Simulation summary

crystal	space group	system	functional	remark	calculated energy gap [eV]	experiment
iron(II) pyrophosphate	C2/m	+0.5% uniaxial strain along [010]	PBEsol+DMFT	doubtful: this method may have relaxed the cell to another structure than the given one	3.75	-
As2TeSeBr2	Pm	Pm order with 62% unlike pairs	rVV10	-	0.75	-
Kr	Fm-3m	at 2 GPa	HSE06+D3	-	8.85	Kr (solid) at ambient pressure: band gap 11.6 eV (direct)
aluminium monoselenide	-	freestanding sheet	HSE06@PBE	-	2.69	-
Nb3B4	Immm	+1.6% biaxial strain in the (010) plane	rev-vdW-DF2	-	0.00	unstrained Nb3B4 (Immm): band gap 0 eV (metallic, no gap)
C7H13Cl2N	P2_12_12_1	at 0.5 GPa	MS1	-	5.65	-
Zr4O4TeS3	I4mm	-	LMBJ	-	1.43	-
CF2OS	P2_1/c	-	HSE06+D3(BJ)	-	4.93	-
trilayer nickelate La-438	-	at 8 GPa	WC	-	0.00	-
AlCuF6	P-3	-0.8% biaxial strain in the (0001) plane	PBEsol	doubtful	0.87	-
Sn2AgCuPd4	P4/nmm	at 8 GPa	r2SCAN	-	0.00	-
PbN3I	P21/m	-	HSE06	doubtful: this method may have relaxed the cell to another structure than the given one	3.36	-
FeGa	Pm-3m	on the lattice of AgGa	r2SCAN	-	0.00	-
Fe2Si	P-62m	-	r2SCAN	-	0.00	-
TaRb3SeTe3	Cmc2_1	Cm order with 40% unlike pairs	HSE06	-	2.31	-
Ga2Y6CN	P4/mmm	-	LDA	-	0.00	-
K2Ti4O9	C2/m	at 8 GPa	DD-r²SCANH	-	5.93	K2Ti4O9 (C2/m) at ambient pressure: band gap 3.54 eV (optical absorption edge)
In2Al2As3Sb	Fmm2	-	HSE06	-	1.17	-
Zn2Ca2Sr3Ba5	I4mm	I4mm order with 47% unlike pairs	HSE12s+SOC	-	0.00	-
FeRbF6	R-3	on the lattice of KFeF6	RS-DDH	-	5.18	-
lead metastannate	R-3	-	PBEsol	doubtful	2.77	PbSnO3 (Fd-3m): band gap 2.8 eV (powder, UV-vis diffuse reflectance)
Ti5Co4Ag	P4/mmm	+1.5% uniaxial strain along [110]	r2SCAN	-	0.00	-
Zn3CdS4	I-42m	-	HSE06	-	2.92	Cd0.25Zn0.75S (alloy, P63mc): band gap 3.2 eV (film, optical absorption)
Ca6Eu	R-3	+2.4% biaxial strain in the (0001) plane	PBEsol	-	0.00	-
AlNdSi2	P-3m1	+1.6% biaxial strain in the (0001) plane	HSE06	-	0.00	-
Nb3ZrSe8	R-3m	-	HSE06	-	0.00	-
MgGeZnSe3	P3m1	at 0.5 GPa	HSE06	-	0.51	-
Ta2Mn3Al	Cmmm	-2.4% biaxial strain in the (001) plane	PBEsol	-	0.00	-
zirconium monosulfide	P4/nmm	+1% uniaxial strain along [100]	HSE06	-	0.00	unstrained ZrS (NaCl type, Fm-3m): band gap 0 eV (a metal, no gap)
Ba3SSe2	P-3m1	+2% biaxial strain in the (11-20) plane	PBEsol0	-	3.41	-
In4Al2N3As3	P3m1	on the lattice of In4Ga2N3As3	HSE06	-	0.00	-
BaAgCu2	R-3m	-	r2SCAN	-	0.00	-